Simulation summary

| Compound | Symmetry | Case | Theory | Theoretical band gap [eV] | experimental value |
|---|---|---|---|---|---|
| CaO | P42/mnm | - | B3LYP | 4.9 | CaO (Fm-3m): band gap 6.9 eV (direct, optical) |
| ZnPt₃CaSr | R3m, #160 | - | WC | 0.0 | - |
| AlBP2 | Pmn21 | +2.25% uniaxial strain along [100], other dimensions held | HSE06 | 1.4 | - |
| Al₅C₃N | P6₃mc, #186 | biaxially strained by -2% in the (0001) plane | GGA-PBEsol | 0.7 | unstrained Al5C3N (alloy, P63/mmc): band gap 2.2 eV |
| GaRbAsH | P3m1, #156 | at the lattice parameters of RbAlAsH | optPBE-vdW | 0.7 | - |
| CdPb₄S₃Se₂ | I4mm, #107 | biaxially strained by +2.25% in the (110) plane | AM05 | 0.3 | - |
| CuLa₂LiO₂S₂ | P4̄m2, #115 | +1.6% biaxial strain parallel to (100), zero out-of-plane strain | HSE06 | 3.3 | - |
| chalcopyrite MgSiP₂ | I4̄2d, #122 | - | HSE06 | 2.0 | band gap 2.34 eV (chalcopyrite, UV-vis-NIR transmittance) |
| BiBr₃ | C2/m, #12 | biaxially strained by +1% in the (001) plane | HISS | 3.7 | - |
| ScYO₃ | Imma, #74 | - | GW (G0W0@r2SCAN) | 5.6 | ScYO3 (phase not stated): band gap 5.8 eV (film, co-sputtered on Ge) |
| Hg₂AgBSe₄ | I4̄, #82 | - | HSE06 | 0.7 | - |
| Y₂S | P6₃mc, #186 | at the lattice parameters of Sc₂S | GGA-PBEsol | 0.0 | - |
| IrCoGe₂ | Pmn2₁, #31 | +2% [010] uniaxial strain | r²SCAN | 0.0 | - |
| AgPtIn₂ | P4/mmm, #123 | - | r2SCAN+SOC | 0.0 | - |
| GaAl₂Cu₃S₆ | C2/m, #12 | - | GGA-PBEsol | 0.9 | - |
| ZrInF₅ | Imm2, #44 | - | GGA-PBEsol | 3.4 | - |